## CsCaBi [Pnma, orthorhombic]
HSE06 results
computed band gap: 1.74 eV

## Li4Ti4NbVF30 [I41/a, tetragonal]
HSE06 results
computed band gap: 4.77 eV

## Sc3CoC4 [Immm, orthorhombic]
PBE results
computed band gap: 0.00 eV
measured: band gap 0 eV (a metal, no gap)

## K2Ba2W3O12 [C2, monoclinic]
r2SCAN results
computed band gap: 4.91 eV

## KBa2Au2Bi [P-3m1, trigonal]
HSE06 results
computed band gap: 0.00 eV

## K2IrInH6 [Fm-3m]
r2SCANh results
computed band gap: 1.61 eV

## orthorhombic copper germanium selenide [Imm2, orthorhombic]
HSE06 results
computed band gap: 0.15 eV
measured: band gap 0.78 eV

## Rb3As7 [Cm, monoclinic]
DD-r2SCANH with spin-orbit coupling results
computed band gap: 2.65 eV